Calculated properties

Q: What does r2SCAN meta-GGA give for BrClILi$_3$ (Cc) (-0.75% biaxial strain in the (100) plane)?
A: The longest Li bond length in the first coordination shell is 2.771 Å and the strain perpendicular to the (100) plane is 0.548 %.

Q: What does SOGGA give for AsLaRh (I4$_1$md)?
A: The cell volume per atom is 21 Å³ per atom.
Experiment gives it a volume of 21.84 Å³/atom (diffraction).

Q: What does DFT (PBEsol) give for BeCN$_2$ (I-4m2)?
A: The bulk elastic modulus is 124 GPa.

Q: What does DFT (PBEsol) give for BeZn3Te4 (P-4m2)?
A: The cell volume per atom is 26 Å³ per atom.

Q: What does HISS give for O$_4$SbY (I4$_1$/a) (remark: doubtful: the cell is unstable against strain in DFT)?
A: The bulk elastic modulus is 152 GPa.

Q: What does r²SCAN+rVV10 give for NbSe$_6$SnTa (P3m1)?
A: The N(E) within ~0.2 eV of E$_F$ is 0.462 states/eV per atom.

Task: estimate the OFR2 result for HfNNb$_2$ (P4/nmm) (+3% biaxial strain in the (001) plane) (remark: doubtful: the average over energy may be far from the value at the Fermi level itself, and can even change the other way).
Answer: N(E) within ~0.2 eV of E$_F$ 0.653 states/eV per atom

Task: estimate the DFT (PBEsol) result for V4GeTe8 (F-43m).
Answer: lowest ω$_{opt}$(Γ) (< 0 if imaginary) 67.33 1/cm

Q: What does r2SCAN meta-GGA give for GaAl3P2Sb2 (P-4m2) (+1% uniaxial strain along [001])?
A: The lattice parameter a is 4.107 Å, the c-axis lattice parameter is 11.67 Å, the density is 3.847 g/cc, the average nearest-neighbor distance is 2.495 Å, the shortest P nearest-neighbour distance is 2.427 Å and the longest P bond length in the first coordination shell is 2.433 Å.

Task: estimate the DFT-LDA result for MgO$_4$Se (I-4) (remark: doubtful).
Answer: harmonic mean of the directional hole effective masses 8.295 m_e

Q: What does SOGGA give for Ag$_3$In$_3$TiZn$_3$Zr$_2$ (Cmm2)?
A: The ΔE$_f$ is -0.2 eV/atom.

Task: estimate the PBE0 result for Al4AsSb3 (P3m1) (+1.5% uniaxial strain along [0001]).
Answer: calculated lowest direct band-gap energy E$_{dir}$ 1.568 eV

Q: What does r2SCAN meta-GGA give for HfLiRhSn (F-43m)?
A: The electron band mass is 2.36 m_e.

Task: estimate the r2SCAN meta-GGA result for O$_6$Ti$_2$W (C2).
Answer: net spin moment 0.2 μ_B/atom

Q: What does HSE06+BSE give for CaF2 (Pnma)?
A: The n(589 nm) with excitonic effects is 1.606.
When CaF2 (fluorite, Fm-3m) is measured, the refractive index is 1.4339 (at 589 nm).

Q: What does DFT (PBEsol) give for K4Pt2Se3S (C2)?
A: The cell volume per atom is 26 Å³ per atom.